DFT results

We ran HSE06 on SrCaPb in No. 62 and found that its calculated bandgap energy is 0.63 eV.
Measurements on NbON (P21/c) find a band gap of 2.1 eV (film). We ran DD-r²SCANH with spin-orbit coupling on baddeleyite-type NbON in P21/c and found that its calculated bandgap energy is 2.72 eV.
We ran r2SCAN on ScTa3C4 in No. 221 and found that its calculated bandgap energy is 0.00 eV.
As measured, Ag2ZnSiS4 (Pc) has a band gap of 3.28 eV (monoclinic, direct). When Ag2ZnSiS4 in Pc is calculated with HSE06, the calculated bandgap energy is 2.93 eV.
When TmAg2AsS4 in P2 is calculated with HSE06 (remark: 4f levels left out), the calculated bandgap energy is 1.28 eV.
We ran HSE06 on NeCs2PdBr6 in No. 225 and found that its calculated bandgap energy is 1.88 eV.
We ran r2SCAN on KB4O6F in No. 146 and found that its calculated bandgap energy is 6.21 eV.
When clinopyroxene ZnSiO3 in C2/c is calculated with HSE06, the calculated bandgap energy is 5.59 eV.
When InTiO(PO4) in No. 33 is calculated with HSE06, the calculated bandgap energy is 2.31 eV.
We ran QSGW on MgBe2As2 in No. 164 and found that its calculated bandgap energy is 1.66 eV.
We ran HSE06 on RbSbCl6 in No. 15 and found that its calculated bandgap energy is 3.41 eV.
When CsAs3O5 in No. 14 is calculated with r²SCAN+rVV10, the calculated bandgap energy is 3.17 eV.